DFT results

1. ZrNi6Al (P4/mmm), +3% biaxial strain in the (110) plane: DFT-HSE06 V/N 12.3 Å^3/atom
2. Li$_{7}$TaO$_{6}$ (R3, rhombohedral), -2.4% uniaxial deformation along [0001]: G0W0+BSE binding energy E$_{b}$ of the lowest-energy direct exciton 1.870 eV, excitation energy of the lowest-lying bright excitonic state 5.273 eV, RI at 589 nm (incl. excitons) 1.903
3. ordered Cs$_{1.5}$Rb$_{0.5}$Te (P-4m2, tetragonal), biaxially strained by -0.75% in the (001) plane: DFT-r2SCAN perpendicular strain ε$_{⊥}$ along the (001) normal 0.699 %
4. B2 MgSc: LDA (VWN) electronic DOS in a window of about ±0.4 eV centered on the Fermi energy 1.159 states/eV per atom
5. La$_{2}$PtSe (R-3m, rhombohedral): rev-vdW-DF2 Debye characteristic temperature from elastic data 204.0 K
6. LuSeO₃F (P2₁/m), constrained to the InSeO₃F lattice: DFT-HSE06 calculated direct gap E$_{g}$,dir 5.363 eV
7. KRb₂Sc₃Te₆ (Cm): DFT-r2SCAN average ε$_{∞}$ 6.905, long-wavelength refractive index n$_{∞}$ averaged over polarisation directions 2.628
8. MgY2Cu (P4/mmm): optB88-vdW V/N 24.0 Å^3/atom
9. HfZr$_{2}$ (P6/mmm, hexagonal), -1.5% biaxial (0001) strain at constant perpendicular cell length: AM05 electronic DOS in a window of about ±0.2 eV centered on the Fermi energy 0.728 states/eV per atom, Fermi velocity averaged over the Fermi surface 4.087 10⁵ m/s, elastic strain energy 8.601 meV atom⁻¹, mean in-plane normal stress in the tension-positive convention -4.230 GPa
10. NbAg$_{2}$Au (I4/mmm, tetragonal): MACE-MPA-0 (machine-learned potential) (remark: doubtful: it relaxed to a cell whose proportions differ from the given one's by over 8%; without LO-TO splitting) top zone-centre optical mode 184 cm-1
11. TiV3 (Fm-3m): OFR2 V/N 13.9 Å^3/atom
12. GaAl$_{2}$Sb$_{3}$ (I-4m2, tetragonal), under an applied pressure of 1 GPa: DFT-HSE06 calculated band gap E$_{g}$ 1.44 eV
13. Pb5Se4Te (R-3m), +2% biaxial strain in the (0001) plane: HISS+SOC elastic strain energy 5.392 meV atom⁻¹, mean in-plane normal stress in the tension-positive convention 1.443 GPa
14. KP3 (I4/mcm): DFT-r2SCAN V/N 31.0 Å^3/atom
15. TaN (P-62m), at 4 GPa: DFT-r2SCAN lowest zone-centre optic mode frequency (negative when imaginary) 151.0 cm-1
16. Ra$_{4}$S$_{3}$O (C2/m, monoclinic): DFT-PBEsol (remark: doubtful) average electron effective mass 0.56 m0
17. FeGaSi (F-43m, cubic), at the lattice parameters of FeGaGe: DFT-HSE06 (remark: doubtful: the cells may be in different spin or electronic states, so their differences needn't come from the stated change) electronic DOS in a window of about ±0.2 eV centered on the Fermi energy 0.294 states/eV per atom
18. KIrF6 (R-3m): DFT-PBEsol C$_{44}$ 5.87 GPa, maximum atom-resolved spin moment 0.989 μ_B, Poisson's ratio (Hill) 0.332, speed of sound (longitudinal, polycrystalline) 2.322 km s⁻¹, shear sound speed (polycrystalline) 1.166 km s⁻¹, Debye characteristic temperature from elastic data 156.3 K
19. Cu$_{2}$ZnSiS$_{2}$Se$_{2}$ (Fmm2, orthorhombic): MACE-MPA-0 (machine-learned potential) lowest zone-centre optic mode frequency (negative when imaginary) 68.79 cm-1
20. HfNi$_{2}$Si$_{2}$ (I4/mmm, tetragonal): MACE-MPA-0 (machine-learned potential) (remark: without LO-TO splitting) top zone-centre optical mode 481 cm-1
21. HfNi$_{6}$Sb (P4/mmm, tetragonal): optB88-vdW formation enthalpy -0.27 eV/atom
22. LaAgOSe (P4/nmm): DFT-HSE06 calculated direct gap E$_{g}$,dir 2.190 eV
23. Mn$_{2}$CoGa (F-43m, cubic), +2.4% biaxial (111) strain at constant perpendicular cell length: WC net spin moment 1.85 μB per atom [experiment: unstrained Mn2CoGa (F-43m): saturation moment per atom = 0.525 μB (5 K, magnetometry)]
24. AuFeI4 (I-4), on the lattice of AgFeI4: DFT-r2SCAN maximum atom-resolved spin moment 3.742 μ_B